When the (001) B1 calcium selenide surface (slab thickness = 11.8 Å) is calculated with GGA-PBEsol, the valence band maximum below the vacuum level is 4.81 eV.
When an atomically thin sheet of rhombohedral tungsten disulphide (2 monolayers) is calculated with HSE06@PBE (remark: doubtful), the valence band maximum below the vacuum level is 5.41 eV. Experiment gives WS2 (R3m) an ionisation energy of 5.74 eV (film, 1 layer).